Simulation summary

| Crystal | Space group | Case | Functional | Remark | Result | lab value |
|---|---|---|---|---|---|---|
| zinc blende magnesium monosulfide | - | - | GGA-PBEsol | - | volume 22.5 Å³/atom | MgS (Fm-3m): volume = 17.61 Å³/atom (diffraction) |
| B3As2Sb | I-4m2 | - | WC | - | volume 15.0 Å³/atom | - |
| V₄NbSc | F-43m, No. 216 | - | GGA-PBEsol | without LO-TO splitting | top optical phonon 282 cm-1 | - |
| AlLuIn₂S₆ | R3, No. 146 | at the lattice parameters of Y₂LuAlS₆ | HSE | - | calculated band gap 2.18 eV | - |
| beta-W-type InNb₃ | - | at 3 gigapascals | MS0 | - | density of states within about 0.2 eV of the Fermi level 1.408 states/eV per atom | - |
| Ga₂La₂TeSe₃ | Pm, No. 6 | - | GGA-PBEsol | - | transverse speed of sound in a polycrystal 2.444 km/s; elastic Debye temperature 276.6 K | - |
| Ag₂CuPd₃ | P-3m1, No. 164 | - | SevenNet-0 (machine-learned potential) | - | highest zone-centre vibration of the computed cell 178.9 cm⁻¹; energy of mixing from PdCu and PdAg in the Pm-3m structure 41.31 meV/atom | - |
| HgGaCl | P3m1 | - | r²SCAN+rVV10 | - | hole mass (harmonic mean over directions) 0.458 m_e; shear modulus (Hill average) 3.88 GPa; Young's modulus (Hill average) 10.98 GPa; elastic constant C11 31.18 GPa; elastic constant C12 21.57 GPa | - |
| ThZnBr₆ | C2/m, No. 12 | - | rVV10 | - | mean electron mass 0.49 m_e | - |
| TaNbPd | P4/nmm | - | GGA-PBEsol | - | lattice constant a 3.276 Å; lattice constant c 9.256 Å; density 12.71 g/cm³; mean distance to the nearest neighbour 2.727 Å; mean distance from Pd to its 14 nearest neighbours 2.933 Å | - |
| SnGe3 | R-3m | - | HSE | - | volume 25.9 Å³/atom | - |
| ScIrGa2 | Cmcm | at 4.5 GPa | r²SCAN+SOC | - | volume 16.2 Å³/atom | - |